Calculations on Al2AsSb in P3m1 with WC yield an elastic stiffness coefficient c13 of 30.37 GPa, an elastic stiffness coefficient c33 of 125.5 GPa, an elastic stiffness coefficient c44 of 25.81 GPa, a Poisson's ratio νH in the Hill approximation of 0.274, an empirically estimated Vickers hardness of 4.836 GPa and a longitudinal wave velocity of the polycrystalline aggregate of 5.109 km/s.
Calculations on Tl2ClBr in P4/mmm with DFT-LDA yield an elastic stiffness coefficient c13 of 25.72 GPa, an elastic stiffness coefficient c33 of 53.15 GPa, an elastic stiffness coefficient c44 of 13.13 GPa, a Poisson's ratio νH in the Hill approximation of 0.329, a longitudinal wave velocity of the polycrystalline aggregate of 2.574 km/s and a polycrystalline shear wave velocity of 1.299 km/s.
Calculations on MgCdSn2O6 in R3 with GGA-PBEsol yield an elastic stiffness coefficient c13 of 84.45 GPa, an elastic stiffness coefficient c33 of 186.6 GPa, an elastic stiffness coefficient c44 of 48.90 GPa, a Poisson's ratio νH in the Hill approximation of 0.315, a longitudinal wave velocity of the polycrystalline aggregate of 5.927 km/s and a polycrystalline shear wave velocity of 3.081 km/s.
Calculations on HfTaGe2 in P4/mmm with GGA-PBEsol yield an elastic stiffness coefficient c13 of 40.21 GPa, an elastic stiffness coefficient c33 of 361.6 GPa, an elastic stiffness coefficient c44 of 30.43 GPa, a Poisson's ratio νH in the Hill approximation of 0.312, a longitudinal wave velocity of the polycrystalline aggregate of 4.479 km/s and a polycrystalline shear wave velocity of 2.341 km/s.
Calculations on TiNbC2 in P4/mmm with revPBE yield an elastic stiffness coefficient c13 of 108.9 GPa, an elastic stiffness coefficient c33 of 604.1 GPa, an elastic stiffness coefficient c44 of 183.8 GPa, a Poisson's ratio νH in the Hill approximation of 0.200, a longitudinal wave velocity of the polycrystalline aggregate of 9.325 km/s and a polycrystalline shear wave velocity of 5.714 km/s.
With GGA-PBE, we obtain for PbMg2Se3 in P-3m1 an elastic stiffness coefficient c13 of 37.01 GPa, an elastic stiffness coefficient c33 of 100.8 GPa, an elastic stiffness coefficient c44 of 36.94 GPa, a Poisson's ratio νH in the Hill approximation of 0.259, a longitudinal wave velocity of the polycrystalline aggregate of 4.142 km/s and a polycrystalline shear wave velocity of 2.362 km/s.
Calculations on Sn2BrI3 in P3m1 with PBE+D3(BJ) yield an elastic stiffness coefficient c13 of 8.89 GPa, an elastic stiffness coefficient c33 of 18.44 GPa, an elastic stiffness coefficient c44 of 6.22 GPa and a Poisson's ratio νH in the Hill approximation of 0.287.
With GGA-PBEsol, we obtain for Li5AgO2S in P4/mmm an elastic stiffness coefficient c13 of 41.93 GPa, an elastic stiffness coefficient c33 of 124.1 GPa and an elastic stiffness coefficient c44 of 13.23 GPa.
As measured, Al (Fm-3m) has a Poisson's ratio of 0.35 (polycrystal, 295 K), a longitudinal speed of sound of 6.35 km/s (commercial purity 1100-O) and a transverse speed of sound of 3.1 km/s (273 K). Calculations on dhcp Al with PBEsol+D3(BJ) yield an elastic stiffness coefficient c13 of 62.18 GPa, an elastic stiffness coefficient c33 of 134.8 GPa, an elastic stiffness coefficient c44 of 31.20 GPa, a Poisson's ratio νH in the Hill approximation of 0.323, a longitudinal wave velocity of the polycrystalline aggregate of 6.968 km/s and a polycrystalline shear wave velocity of 3.565 km/s.
Calculations on TiNbRu2 in P4/mmm with GGA-PBE yield an elastic stiffness coefficient c13 of 179.0 GPa, an elastic stiffness coefficient c33 of 314.2 GPa, an elastic stiffness coefficient c44 of 85.39 GPa, a directionally averaged bare plasma frequency of 4.691 eV, an unscreened plasma energy in the basal plane of 4.989 eV and an orientationally averaged ρλ figure of merit of 9.790 10⁻¹⁶ Ω m².
With GGA-PBEsol, we obtain for LiRuN in P6_3mc an elastic stiffness coefficient c13 of 38.48 GPa, an elastic stiffness coefficient c33 of 86.80 GPa, an elastic stiffness coefficient c44 of 22.14 GPa, a Poisson's ratio νH in the Hill approximation of 0.354, a longitudinal wave velocity of the polycrystalline aggregate of 5.293 km/s and a polycrystalline shear wave velocity of 2.519 km/s.
Calculations on Al4Se3S in P3m1 with PBE+D3(BJ) yield an elastic stiffness coefficient c13 of 9.64 GPa, an elastic stiffness coefficient c33 of 37.37 GPa, an elastic stiffness coefficient c44 of 8.56 GPa and a Poisson's ratio νH in the Hill approximation of 0.252.
Calculations on Cd5BeS3Se3 in P3m1 with r2SCAN meta-GGA yield an elastic stiffness coefficient c13 of 42.51 GPa, an elastic stiffness coefficient c33 of 107.7 GPa, an elastic stiffness coefficient c44 of 14.58 GPa, a Poisson's ratio νH in the Hill approximation of 0.369, a longitudinal wave velocity of the polycrystalline aggregate of 4.016 km/s and a polycrystalline shear wave velocity of 1.830 km/s.
With GGA-PBEsol, we obtain for chalcopyrite LiInS2 in I-42d an elastic stiffness coefficient c13 of 34.29 GPa, an elastic stiffness coefficient c33 of 57.42 GPa, an elastic stiffness coefficient c44 of 23.73 GPa, a Poisson's ratio νH in the Hill approximation of 0.321, a longitudinal wave velocity of the polycrystalline aggregate of 4.186 km/s and a polycrystalline shear wave velocity of 2.151 km/s.
With GGA-PBE, we obtain for Zn2SeTe in P3m1 an elastic stiffness coefficient c13 of 26.21 GPa, an elastic stiffness coefficient c33 of 95.84 GPa, an elastic stiffness coefficient c44 of 19.77 GPa, a Poisson's ratio νH in the Hill approximation of 0.290, a longitudinal wave velocity of the polycrystalline aggregate of 3.878 km/s and a polycrystalline shear wave velocity of 2.109 km/s.
With r²SCAN+D3(BJ), we obtain for YSc2GaN4 in I4/mmm an elastic stiffness coefficient c13 of 138.9 GPa, an elastic stiffness coefficient c33 of 406.0 GPa, an elastic stiffness coefficient c44 of 139.1 GPa, a Poisson's ratio νH in the Hill approximation of 0.234, a longitudinal wave velocity of the polycrystalline aggregate of 8.341 km/s and a polycrystalline shear wave velocity of 4.918 km/s.
With GGA-PBEsol, we obtain for NbTaC2 in P4/mmm an elastic stiffness coefficient c13 of 151.1 GPa, an elastic stiffness coefficient c33 of 704.5 GPa, an elastic stiffness coefficient c44 of 170.6 GPa, a Poisson's ratio νH in the Hill approximation of 0.241, a longitudinal wave velocity of the polycrystalline aggregate of 7.375 km/s and a polycrystalline shear wave velocity of 4.310 km/s.
As measured, BP (F-43m) has a Poisson's ratio of 0.19. As measured, BP (cubic, F-43m) has a Knoop hardness of 31.38 GPa (298 K). With WC, we obtain for wurtzite BP in P63mc an elastic stiffness coefficient c13 of 28.74 GPa, an elastic stiffness coefficient c33 of 465.7 GPa, an elastic stiffness coefficient c44 of 134.2 GPa, a Poisson's ratio νH in the Hill approximation of 0.136, an empirically estimated Vickers hardness of 24.78 GPa and a longitudinal wave velocity of the polycrystalline aggregate of 11.39 km/s.
With GGA-PBE, we obtain for Cd5S2SeTe2 in I-4m2 an elastic stiffness coefficient c13 of 37.54 GPa, an elastic stiffness coefficient c33 of 52.97 GPa, an elastic stiffness coefficient c44 of 20.70 GPa, a Poisson's ratio νH in the Hill approximation of 0.346, a longitudinal wave velocity of the polycrystalline aggregate of 3.497 km/s and a polycrystalline shear wave velocity of 1.696 km/s.
With GGA-PBEsol, we obtain for Cd5SSe4 in R3m an elastic stiffness coefficient c13 of 38.61 GPa, an elastic stiffness coefficient c33 of 85.95 GPa, an elastic stiffness coefficient c44 of 13.52 GPa, a Poisson's ratio νH in the Hill approximation of 0.367, a longitudinal wave velocity of the polycrystalline aggregate of 3.698 km/s and a polycrystalline shear wave velocity of 1.694 km/s.
With DFT-LDA, we obtain for Zn5S2SeTe2 in I-4m2 an elastic stiffness coefficient c13 of 67.56 GPa, an elastic stiffness coefficient c33 of 97.80 GPa, an elastic stiffness coefficient c44 of 35.84 GPa, a Poisson's ratio νH in the Hill approximation of 0.347, a longitudinal wave velocity of the polycrystalline aggregate of 4.579 km/s and a polycrystalline shear wave velocity of 2.214 km/s.
Calculations on MoSeTe in R3m with DFT-LDA yield an elastic stiffness coefficient c13 of 18.94 GPa, an elastic stiffness coefficient c33 of 47.33 GPa and an elastic stiffness coefficient c44 of 20.90 GPa.
With GFN1-xTB (tight binding), we obtain for SnSi4Ge5 in I-4 an elastic stiffness coefficient c13 of 58.68 GPa, an elastic stiffness coefficient c33 of 112.6 GPa, an elastic stiffness coefficient c44 of 44.74 GPa, a Poisson's ratio νH in the Hill approximation of 0.294, an empirically estimated Vickers hardness of 5.494 GPa and a longitudinal wave velocity of the polycrystalline aggregate of 5.494 km/s.
With GFN1-xTB (tight binding), we obtain for SnSi9 in I-4 an elastic stiffness coefficient c13 of 65.10 GPa, an elastic stiffness coefficient c33 of 128.8 GPa, an elastic stiffness coefficient c44 of 54.00 GPa, a Poisson's ratio νH in the Hill approximation of 0.284, an empirically estimated Vickers hardness of 6.561 GPa and a longitudinal wave velocity of the polycrystalline aggregate of 7.275 km/s.
Calculations on SnHfO4 in P-42_1m with r2SCAN meta-GGA yield an elastic stiffness coefficient c13 of 159.6 GPa, an elastic stiffness coefficient c33 of 440.2 GPa, an elastic stiffness coefficient c44 of 106.5 GPa, a polycrystalline shear wave velocity of 3.570 km/s and an elastic-constant Debye temperature TD of 514.0 K.
Calculations on Mg6SSe5 in R3 with r2SCAN meta-GGA yield an elastic stiffness coefficient c13 of 35.72 GPa, an elastic stiffness coefficient c33 of 78.16 GPa, an elastic stiffness coefficient c44 of 16.54 GPa, a Poisson's ratio νH in the Hill approximation of 0.343, a longitudinal wave velocity of the polycrystalline aggregate of 4.924 km/s and a polycrystalline shear wave velocity of 2.406 km/s.
Calculations on HfNbCN in P4/mmm with GGA-PBEsol yield an elastic stiffness coefficient c13 of 118.6 GPa, an elastic stiffness coefficient c33 of 607.6 GPa, an elastic stiffness coefficient c44 of 150.2 GPa, a Poisson's ratio νH in the Hill approximation of 0.236, a longitudinal wave velocity of the polycrystalline aggregate of 7.120 km/s and a polycrystalline shear wave velocity of 4.184 km/s.
Calculations on Al3P2As in P3m1 with DFT-LDA yield an elastic stiffness coefficient c13 of 42.86 GPa, an elastic stiffness coefficient c33 of 165.5 GPa, an elastic stiffness coefficient c44 of 41.38 GPa, a Poisson's ratio νH in the Hill approximation of 0.263, an empirically estimated Vickers hardness of 7.102 GPa and a longitudinal wave velocity of the polycrystalline aggregate of 7.098 km/s.
Calculations on ZrHfN2 in P4/mmm with GGA-PBEsol yield an elastic stiffness coefficient c13 of 114.8 GPa, an elastic stiffness coefficient c33 of 621.0 GPa, an elastic stiffness coefficient c44 of 122.6 GPa, a Poisson's ratio νH in the Hill approximation of 0.253, a longitudinal wave velocity of the polycrystalline aggregate of 6.852 km/s and a polycrystalline shear wave velocity of 3.939 km/s.
With optB88-vdW, we obtain for MoSi2-type Zr2Pd in I4/mmm an elastic stiffness coefficient c13 of 106.6 GPa, an elastic stiffness coefficient c33 of 152.1 GPa, an elastic stiffness coefficient c44 of 62.17 GPa, a Poisson's ratio νH in the Hill approximation of 0.335, a longitudinal wave velocity of the polycrystalline aggregate of 4.926 km/s and a polycrystalline shear wave velocity of 2.454 km/s.
With GGA-PBEsol, we obtain for PdZn3 in P-6m2 an elastic stiffness coefficient c13 of 89.17 GPa, an elastic stiffness coefficient c33 of 194.1 GPa, an elastic stiffness coefficient c44 of 46.23 GPa, a Poisson's ratio νH in the Hill approximation of 0.347, a longitudinal wave velocity of the polycrystalline aggregate of 4.317 km/s and a polycrystalline shear wave velocity of 2.087 km/s.
Calculations on Hg3SeTe2 in P3m1 (in the unit cell of Cd3SeTe2) with GGA-PBE (remark: doubtful) yield an elastic stiffness coefficient c13 of 27.44 GPa, an elastic stiffness coefficient c33 of 66.79 GPa and an elastic stiffness coefficient c44 of 11.09 GPa.